First-principles data

According to DFT-HSE06, a two-dimensional (2D) nanosheet of stannous chloride (space group C2/m) (2 layers) (remark: doubtful: the cells may differ in a second way, such as a distortion that only some of them made, so their differences needn't come from the stated change) has an ionization energy of 6.9 eV. In the lab, SnCl2 (Pnma) shows an ionisation energy of 6.6 eV (film, UPS).
According to DFT-PBEsol, Ta2Co2Al (space group P4/mbm) has a V/N of 14 Å^3/atom.
According to vdW-DF-C09, BiSbSi2O7 (space group C2) (remark: doubtful: it relaxed to a cell whose proportions differ from the given one's by over 8%) has a V/N of 13 Å^3/atom.
At the HISS level, the (110) surface plane of Cu2LaF6 (space group C2/m) (11.1 Å film) (remark: doubtful: this k-mesh is coarse for a metal) shows a WF of 4.6 eV.
At the BEEF-vdW level, the (001) surface of MgTi4N5 (space group Immm) (7.5 Å film) shows an electronic density of states near the Fermi level (within about 0.2 eV) of 0.643 states/eV per atom.
At the v2-sregTM level, the (11-20) surface of MgYPt2Si2 (space group P-3m1) (4.2 Å film) shows a calculated electronic band gap of 0.0 eV.
According to DFT-r2SCAN, a neutral O interstitial (O_i) in Bi3Pd12Zr (space group P4/mmm) (32-atom cell, from the pure elements) has an energy of formation of -1.1 eV.
According to DFT-r2SCAN, neutral antisite W on the Ge sublattice (W_Ge) (next to 4 Mo, 5 Si and 1 W) in MoW2Ge2Si4 (space group I4mm) (36-atom cell) has an electronic density of states near the Fermi level (within about 0.4 eV) of 0.242 states/eV per atom.
At the optB86b-vdW level, neutral antisite Sb on the Ga sublattice (Sb_Ga) (site 4 of 7) in Ga7P6Sb (space group R3m) (42-atom cell, from the pure elements) (remark: doubtful: it includes the strain energy of another functional's geometry) shows an energy of formation of 2.9 eV.
At the DFT (LDA) level, As-site S (S_As) (next to 3 Au and 6 Ca) in AuCaAs (space group P31m) (1 in 9) (remark: doubtful: it includes the strain energy of another functional's geometry) shows a substitution energy E_sub of 0.2 eV.
At the DFT-r2SCAN level, the (001) surface plane of thallium manganese chloride (space group Pnma) (7.2 Å film) shows a net magnetic moment μ of 1.0 μ_B/atom.
At the SOGGA level, a neutral Se vacancy (site 2 of 2) in ZrSSe (space group Pmn21) (24-atom cell) (remark: doubtful: the moment doesn't fit the electron count, so bands are partly filled on this k-mesh) shows a cell spin magnetic moment of 1.76 μB and a largest local magnetic moment (spin contribution) of 0.262 μB.
According to DFT-HSE06, CaMgY2 (space group P4/mmm) has a calculated electronic band gap of 0.0 eV.
At the DFT-PBEsol level, Ni-site Fe (Fe_Ni) in Cu3NiPt (space group C2) (1 in 7) shows a substitution energy E_sub of 0.2 eV.
At the HISS level, the (110) surface plane of GaSc3O (space group Cmcm) (9.5 Å film) (remark: doubtful: it includes the strain energy of another functional's geometry) shows an E_surf of 1.4 J m⁻².
According to r2SCAN+D3(BJ)+SOC, NaFr2AsBr6 (space group Fm-3m) (remark: doubtful: it includes the strain energy of another functional's geometry) has an enthalpy of formation of -1.6 eV/atom.
According to DFT-HSE06, the (110) surface plane of Al2Au7Mg (space group I4/mmm) (6.4 Å film) (remark: doubtful) has an electronic density of states near the Fermi level (within about 0.2 eV) of 0.245 states/eV per atom.
At the SevenNet-0 (machine-learned potential) level, a neutral Al vacancy (next to 11 Al and 1 Cu) in CuAl7 (space group P1) (32-atom cell, Cu-rich) shows an energy of formation of 0.3 eV.
According to PBEsol+D3, the neutral Br vacancy (V_Br) (4-fold site) in Sn2CsBr5 (space group Fmmm) (32-atom cell) has a calculated ε(lowest unoccupied) − ε(highest occupied) of 0.000 eV.
According to DFT-r2SCAN, the (11-20) surface plane of PtNbGe (space group P-6m2) (12.9 Å film) has an E_surf of 1.6 J m⁻².
At the r2SCAN+SOC level, N-site S (S_N) in PdBa6N (space group R-3) (1 in 4) shows an electronic density of states near the Fermi level (within about 0.4 eV) of 0.959 states/eV per atom.
At the DFT-HSE06 level, the (11-20) surface plane of SnGaTi4 (space group P-6m2) (4.6 Å film) (remark: doubtful: it includes the strain energy of another functional's geometry) shows an E_surf of 1.7 J m⁻².
At the DFT (LDA) level, Ti4ZnGe7 (space group I-4m2) (remark: doubtful: it includes the strain energy of another functional's geometry) shows an enthalpy of formation of -0.5 eV/atom.
At the DFT-PBEsol level, NbTiSi4 (space group F222) shows an electronic density of states near the Fermi level (within about 0.4 eV) of 0.286 states/eV per atom.